r²SCAN+rVV10 run on Ti4GaC2S [#187] finished: mean atomic volume = 13.0 Å³ per atom
WC run on Y2AgC [#166] finished: computed band gap = 0.00 eV
r²SCAN run on ordered Mg0.5Hg0.5Te [#156] finished: unit cell dimension a = 4.616 Å, unit-cell parameter c = 7.516 Å, theoretical density = 5.749 g/cm^3, mean nearest-neighbour distance = 2.814 Å, shortest Hg–X distance (X in the first shell) = 2.844 Å, longest Hg bond length in the first coordination shell = 2.853 Å
r²SCAN run on Ca2PtSe [#166] finished: CBM effective mass = 0.21 m_0
AM05 run on Fe6ZnGe [#123], +1.6% biaxial strain in the (001) plane, other dimensions held finished: net magnetic moment μ = 1.77 μB/atom
PBEsol+D3(BJ) run on BaHOBr [#186] finished: average high-frequency dielectric constant = 3.038, direction-averaged n(0) = 1.743, optical birefringence (extraordinary minus ordinary) = 0.000
HSE06 run on AlNi [#65] finished: mean atomic volume = 13.7 Å³ per atom [measured: AlNi (Pm-3m): volume = 11.96 Å³/atom (diffraction)]
LAK run on Sr2AuSi [#38] (remark: doubtful: it includes the strain energy of another functional's geometry) finished: E_form = -0.55 eV atom⁻¹
PBEsol run on Cu2ScAlO4 [#166], 1 + 1 superlattice finished: average high-frequency dielectric constant = 5.904, direction-averaged lattice contribution to the thermal conductivity at room temperature = 11.81 W m-1 K-1, lattice thermal conductivity perpendicular to the c axis at room temperature = 11.53 W m-1 K-1, c-axis phonon thermal conductivity κ_ph at room temperature = 12.39 W m-1 K-1, average κ_L at room temperature (isotopically pure) = 11.95 W m-1 K-1, direction-averaged n(0) = 2.430
LDA run on ordered CdS0.5Se0.25Te0.25 [#121] finished: frequency of the lowest Γ-point optical mode (negative values denote imaginary frequencies) = 43.50 1/cm
LDA run on ordered W0.5Mo0.5Pt [#25] finished: density of electronic states g(E) within roughly 0.2 eV on either side of the Fermi level = 0.735 states/eV per atom, average Fermi velocity = 3.642 10⁵ m/s
PET-OMat-S (machine-learned potential) run on Sc2TeSe [P63/mmc] finished: bulk elastic modulus = 71 GPa
r²SCAN+D3(BJ)-ATM+SOC run on ZrIrCu [#63], at 10 GPa finished: density of electronic states g(E) within roughly 0.2 eV on either side of the Fermi level = 0.525 states/eV per atom
PBEsol run on YPb2NbO6 [#12] finished: computed smallest valence-to-conduction band gap at the same k-point = 2.111 eV
HSE06 run on ordered BeSiP0.5As1.5 [#5] finished: unit cell dimension a = 11.75 Å, unit-cell parameter b = 5.273 Å, unit-cell parameter c = 5.267 Å, theoretical density = 3.752 g/cm^3, mean nearest-neighbour distance = 2.227 Å, conventional unit-cell parameter β = 116.5 °
LAK run on GaAl4N3As2 [#160] finished: density of electronic states g(E) within roughly 0.2 eV on either side of the Fermi level = 0.125 states/eV per atom